## Ni4N (space group Pm-3m, #221)
DFT (LDA) results
volume: 9.6 A^3/atom

## CrMoN2 (space group P-3m1, #164)
AM05 results
volume: 8.8 A^3/atom

## tetragonal SrTiO3, -3% biaxial strain parallel to (001)
MACE-MPA-0+D3(BJ) (machine-learned potential) results
volume: 11.6 A^3/atom
experiment: unstrained SrTiO3 (I4/mcm): volume 11.84 Å³/atom (diffraction)

## Co5Ni2Cu (space group P3m1)
DFT (PBEsol) results
net magnetization: 1.17 Bohr magnetons per atom